ordered Hf0.25Zr0.5Ti0.25O2 [C222], +3% biaxial strain in the (010) plane, other dimensions held / MACE-MPA-0 (machine-learned potential) / E_strain: 28.02 meV per atom / mean in-plane stress σ_∥ (positive = tensile): 10.00 GPa
Ir7Zn [Fm-3m] / SevenNet-0 (machine-learned potential) / bulk elastic modulus: 293 GPa
γ-Li3O4P, +1% biaxial strain in the (010) plane / DFT-PBEsol (remark: without LO-TO splitting) / top zone-centre optical mode: 1119 cm⁻¹ [experimental value: unstrained Li3O4P (Pnma): highest zone-centre phonon 1153 cm⁻¹ (powder, infrared absorption)]
C22H8S6 [P-1], at 1 GPa / PBEsol+D3(BJ) / average volume per atom: 10.6 Å^3/atom [experimental value: C22H8S6 (P-1) at ambient pressure: volume 12.17 Å³/atom (298 K, diffraction)]
BaLi4Sr2 [Immm] / DFT (r2SCAN) / calculated density: 2.039 g/cm^3 / mean nearest-neighbour (NN) spacing: 3.355 angstrom / unit-cell edge length a: 4.650 angstrom / unit-cell edge length b: 5.241 angstrom / lattice parameter c: 22.75 angstrom / average distance from the Li site to the atoms in its nearest-neighbour shell: 3.098 angstrom
Ti6PdSe2 [P-62m] / DFT (r2SCAN) / E_form: -0.71 eV per atom
spinel Cr2CuS4, started as Fd-3m / DFT-PBEsol / average DOS within approximately ±0.4 eV of the Fermi level: 0.433 states/eV per atom / largest local spin magnetic moment μ_spin: 2.627 μ_B / total-energy difference E − E_I41/amd: 0.000 meV per atom
MgTe [P42/mnm], +1% uniaxial strain along [100], other dimensions held / DFT-PBEsol / median photon energy of the optical transitions: 4.883 eV / E_strain: 0.339 meV per atom / uniaxial tensile stress (negative in compression): 0.344 GPa
SrGa2As2 [P63/mmc], on the lattice of SrGa2P2 / PBEsol+D3 / average DOS within approximately ±0.2 eV of the Fermi level: 0.038 states/eV per atom
Ba3O9Ti2Zr [Pmm2], +3% biaxial strain in the (010) plane / MACE-MPA-0 (machine-learned potential) / E_strain: 14.97 meV per atom / mean in-plane stress σ_∥ (positive = tensile): 5.202 GPa
TiAl3-type InPd3, -3% biaxial strain in the (001) plane, other dimensions held / DFT (r2SCAN) / average DOS within approximately ±0.2 eV of the Fermi level: 0.402 states/eV per atom / mean Fermi velocity ⟨v_F⟩: 6.656 10⁵ m/s / E_strain: 33.48 meV per atom / mean in-plane stress σ_∥ (positive = tensile): -12.07 GPa
Ca6As3P [Cm] / hybrid DFT (HSE06) / computed direct gap E_g,dir: 2.045 eV
YScCSe [P63mc] / PET-OMAD-S (machine-learned potential) / lowest Γ-point phonon frequency excluding acoustic modes (imaginary reported as negative): 84.37 cm⁻¹
RhTi [P4/mmm], +1% biaxial strain in the (001) plane / r2SCAN-L / average DOS within approximately ±0.2 eV of the Fermi level: 1.321 states/eV per atom / mean Fermi velocity ⟨v_F⟩: 3.377 10⁵ m/s / mean in-plane stress σ_∥ (positive = tensile): 1.515 GPa
Ag5Pd4 [Immm], +3% biaxial strain in the (100) plane, other dimensions held / EAM (force field) / E_strain: 22.60 meV per atom / mean in-plane stress σ_∥ (positive = tensile): 6.887 GPa
HfSiGe2O8 [C2/m] / DFT (r2SCAN) / shear sound speed (polycrystalline): 4.590 km/s / Debye temperature derived from elastic moduli: 713.8 K